DFT results

We ran HISS on Au2TiAl (No. 123) and found that its density of states within about 0.2 eV of the Fermi level is 0.318 states/eV per atom, its spin polarisation near the Fermi level is 9.82 % and its largest spin moment on one atom is 1.081 μB.
We ran DFT (LDA) on Nb2GaC MAX phase (+1.5% (0001) biaxial strain, out-of-plane dimension fixed) and found that its density of states within about 0.2 eV of the Fermi level is 0.456 states/eV per atom.
When ZrTiSi (No. 129) is calculated with r2SCAN-L, the density of states within about 0.2 eV of the Fermi level is 0.870 states/eV per atom and the energy relative to the P-62m structure is 26.60 meV/atom.
When ScZn5 (No. 216) is calculated with DFT (LDA), the density of states within about 0.2 eV of the Fermi level is 0.415 states/eV per atom.
We ran EV93 on Hf2TaS3Te3 (P3m1) and found that its density of states within about 0.2 eV of the Fermi level is 0.464 states/eV per atom.
We ran DFT (LDA) on MnCo2Ga3 (P4/mmm) (-3.6% biaxial strain in the (110) plane, other dimensions held) and found that its density of states within about 0.2 eV of the Fermi level is 0.450 states/eV per atom, its spin polarisation near the Fermi level is -10.46 % and its largest spin moment on one atom is 2.142 μB.
We ran optB86b-vdW on In2Ga3As3Bi2 (No. 160) (with the lattice vectors of In2Ga3As3Sb2) and found that its density of states within about 0.2 eV of the Fermi level is 0.108 states/eV per atom.
When NbMo2Al (No. 40) (with the lattice vectors of WMo2Al) is calculated with DFT-PBEsol, the density of states within about 0.2 eV of the Fermi level is 0.661 states/eV per atom.
We ran MS0 on Ge6SiC (No. 156) and found that its density of states within about 0.2 eV of the Fermi level is 0.055 states/eV per atom.
When Pb2HgSeTe2 (No. 44) is calculated with DFT-PBEsol, the density of states within about 0.2 eV of the Fermi level is 0.330 states/eV per atom.
When HfAgNiCu (Pmmm) (on the lattice of HfRhNiCu) is calculated with MS-PBEl, the density of states within about 0.2 eV of the Fermi level is 1.106 states/eV per atom, the mean Fermi velocity is 2.734 10⁵ m/s and the largest spin moment on one atom is 0.000 μB.
When Y4PdZn2Al (R-3m) is calculated with vdW-DF-C09, the density of states within about 0.2 eV of the Fermi level is 0.656 states/eV per atom.
When CuAl2SeTe3 (No. 1) is calculated with DFT-HSE06, the density of states within about 0.2 eV of the Fermi level is 0.384 states/eV per atom.
We ran vdW-DF3-opt2 on Hf3GaN2 (Immm) and found that its density of states within about 0.2 eV of the Fermi level is 0.293 states/eV per atom.
When MnCu4In (No. 216) is calculated with DFT (LDA), the density of states within about 0.2 eV of the Fermi level is 0.315 states/eV per atom, the spin polarisation near the Fermi level is 38.28 % and the largest spin moment on one atom is 3.701 μB. When MnCu4In (P63mc) is measured, the ordered moment is 4.5 μB (for Mn, at 22 K, by neutron diffraction).
We ran r2SCAN+SOC on Hf4InPC2 (No. 187) and found that its density of states within about 0.2 eV of the Fermi level is 0.345 states/eV per atom.